Computed values

As measured, AlGaO3 (alloy, R-3c) has a band gap of 6.45 eV (film, XPS energy-loss onset). When AlGaO3 [No. 8] is calculated with HSE06, the calculated largest Eg near the Fermi energy is 4.779 eV and the calculated energy separation between the highest filled and lowest empty states is 4.779 eV.

Experiment gives undoped CuLa3GeS7 (hexagonal, P63) a band gap of 2.57 eV (approximate value). We ran r²SCAN on a substitutional bismuth impurity at the sulfur site (Bi(S)) (site 2 of 3) in CuLa3GeS7 [No. 173] (1 in every 14 substituted) and found that its calculated largest Eg near the Fermi energy is 0.853 eV and its calculated energy separation between the highest filled and lowest empty states is 0.055 eV.